Compound; Symmetry; Theory; Result; lab value
Li6BiP; R-3m; r2SCAN shifted to the HSE06 gap; "n⊥c (λ = 589 nm) 3.36; c-axis refractive index at 589 nm 3.38"; -
BaPbTeO₆; P312; r2SCAN shifted to the HSE06 gap; "n⊥c (λ = 589 nm) 1.96; c-axis refractive index at 589 nm 1.88"; -
SrMnCl₆; C2/c; r2SCAN+U+rVV10 shifted to the HSE06 gap; "refractive index at 589 nm at 4° to the c axis 2.44; n (λ = 589 nm, E nearly ⊥ bc) 2.61; refractive index along the b axis at 589 nm 3.03"; -
K₄TlCl₅; I4/m; r2SCAN shifted to the HSE06 gap+SOC; "n⊥c (λ = 589 nm) 1.70; c-axis refractive index at 589 nm 1.74"; -
SnH6C2OSF2; P-1; r2SCAN+rVV10 shifted to the HSE06 gap; "refractive index at 589 nm at 16° to the c axis 1.66; index of refraction at 589 nm along a principal axis tilted 36° from a 1.73; RI at 589 nm (vibration direction 31° from b) 1.77"; -
Ca₂W₃O₈; Cm; r2SCAN+U shifted to the HSE06 gap; "n (λ = 589 nm, E nearly ⊥ bc) 2.16; refractive index at 589 nm at 3° to the c axis 2.99; refractive index along the b axis at 589 nm 3.07"; -
Li3TiF6; C2/c; r2SCAN+U shifted to the HSE06 gap; "index of refraction at 589 nm along a principal axis tilted 21° from a 1.44; refractive index along the b axis at 589 nm 1.46; refractive index at 589 nm at 29° to the c axis 1.47"; -
KPbPmBr6; P-31c; r2SCAN+rVV10 shifted to the HSE06 gap; "n⊥c (λ = 589 nm) 1.95; c-axis refractive index at 589 nm 1.90"; -
C₁₃H₁₇NO₂Se; P1̄; r2SCAN+rVV10 shifted to the HSE06 gap; "index of refraction at 589 nm along a principal axis tilted 32° from a 1.63; RI at 589 nm (vibration direction 11° from b) 1.85; refractive index at 589 nm at 49° to the c axis 1.98"; -
FeVO₄; Imma; r2SCAN+U shifted to the HSE06 gap; "refractive index n along [100] at λ = 589 nm 2.74; refractive index along the b axis at 589 nm 2.82; c-axis refractive index at 589 nm 2.38"; -
Tl₃At₂Br; Immm; r2SCAN shifted to the HSE06 gap+SOC; "refractive index n along [100] at λ = 589 nm 3.40; refractive index along the b axis at 589 nm 3.36; c-axis refractive index at 589 nm 3.28"; -
C14H15N3O3; P-1; r2SCAN+rVV10 shifted to the HSE06 gap; "RI at 589 nm (vibration direction 40° from b) 1.54; refractive index at 589 nm at 36° to the c axis 1.95; index of refraction at 589 nm along a principal axis tilted 35° from a 2.28"; -
PrWN₃; R3c; r2SCAN shifted to the HSE06 gap; "n⊥c (λ = 589 nm) 3.90; c-axis refractive index at 589 nm 3.35"; -
C9H10ClNO3; Cc; r2SCAN+rVV10 shifted to the HSE06 gap; "refractive index along the b axis at 589 nm 1.70; index of refraction at 589 nm along a principal axis tilted 52° from a 1.77; refractive index at 589 nm at 33° to the c axis 1.84"; -
yellow-phase CsSnI₃; -; r2SCAN+rVV10 shifted to the HSE06 gap; "refractive index n along [100] at λ = 589 nm 2.43; refractive index along the b axis at 589 nm 2.52; c-axis refractive index at 589 nm 2.43"; -
Tl₂NpF₆; Cmcm; r2SCAN shifted to the HSE06 gap; "refractive index n along [100] at λ = 589 nm 1.77; refractive index along the b axis at 589 nm 1.77; c-axis refractive index at 589 nm 1.75"; -
CsThS₃; C2/m; r2SCAN+rVV10 shifted to the HSE06 gap; "refractive index at 589 nm at 58° to the c axis 2.24; index of refraction at 589 nm along a principal axis tilted 24° from a 2.27; refractive index along the b axis at 589 nm 2.29"; -
BaYAgS₃; Cmcm; r2SCAN shifted to the HSE06 gap; "refractive index n along [100] at λ = 589 nm 2.56; refractive index along the b axis at 589 nm 2.49; c-axis refractive index at 589 nm 2.54"; -
AgScPuS₄; Imma; r2SCAN shifted to the HSE06 gap; "refractive index n along [100] at λ = 589 nm 2.96; refractive index along the b axis at 589 nm 3.71; c-axis refractive index at 589 nm 3.23"; -
K2ZnPb; Cmcm; r2SCAN shifted to the HSE06 gap; "refractive index n along [100] at λ = 589 nm 3.13; refractive index along the b axis at 589 nm 5.20; c-axis refractive index at 589 nm 4.56"; -
LiCoFeO₄; Imma; r2SCAN+U shifted to the HSE06 gap; "refractive index n along [100] at λ = 589 nm 2.44; refractive index along the b axis at 589 nm 2.61; c-axis refractive index at 589 nm 2.55"; -
C₅H₅BrCuN₃O₂; P2₁/c; r2SCAN+rVV10 shifted to the HSE06 gap; "index of refraction at 589 nm along a principal axis tilted 29° from a 1.74; refractive index at 589 nm at 30° to the c axis 2.21; refractive index along the b axis at 589 nm 2.30"; -
BiCuS2; R-3m; r2SCAN+rVV10 shifted to the HSE06 gap; "n⊥c (λ = 589 nm) 3.16; c-axis refractive index at 589 nm 3.19"; -
Cs2CaTa2O7; I4/mmm; r2SCAN shifted to the HSE06 gap; "n⊥c (λ = 589 nm) 2.00; c-axis refractive index at 589 nm 2.04"; -
MnCO3; Pnma; r2SCAN+U shifted to the HSE06 gap; "refractive index n along [100] at λ = 589 nm 1.67; refractive index along the b axis at 589 nm 1.83; c-axis refractive index at 589 nm 1.78"; "MnCO3 (R-3c): refractive index = 1.597 (at 589 nm, along c, extraordinary index in visible light); MnCO3 (rhodochrosite, R-3c): refractive index = 1.816 (at 589 nm, in the basal plane)"
Li₂BaSnS₄; I4̄2m; r2SCAN shifted to the HSE06 gap; "n⊥c (λ = 589 nm) 2.25; c-axis refractive index at 589 nm 2.23"; -
CsAgLaCl5; C2/c; r2SCAN+rVV10 shifted to the HSE06 gap; "index of refraction at 589 nm along a principal axis tilted 35° from a 1.71; refractive index at 589 nm at 52° to the c axis 1.75; refractive index along the b axis at 589 nm 1.76"; -
Cs₃Li₂GaMo₄O₁₆; I4̄2d; r2SCAN shifted to the HSE06 gap; "n⊥c (λ = 589 nm) 1.87; c-axis refractive index at 589 nm 1.81"; -
Fr₂CrSe₂; Ibam; r2SCAN+rVV10 shifted to the HSE06 gap; "refractive index n along [100] at λ = 589 nm 2.19; refractive index along the b axis at 589 nm 2.33; c-axis refractive index at 589 nm 2.34"; -
K₃CeBi₃S₈; R3̄m; r2SCAN+rVV10 shifted to the HSE06 gap; "n⊥c (λ = 589 nm) 2.81; c-axis refractive index at 589 nm 2.44"; -
TlMgTiBr₆; Cc; r2SCAN+U+rVV10 shifted to the HSE06 gap; "RI at 589 nm (vibration direction 3° from b) 2.02; index of refraction at 589 nm along a principal axis tilted 12° from a 2.02; refractive index at 589 nm at 11° to the c axis 2.05"; -
K₃Cr₄O₁₂(PO₄); Cc; r2SCAN shifted to the HSE06 gap; "refractive index at 589 nm at 28° to the c axis 1.79; index of refraction at 589 nm along a principal axis tilted 44° from a 1.94; refractive index along the b axis at 589 nm 1.95"; -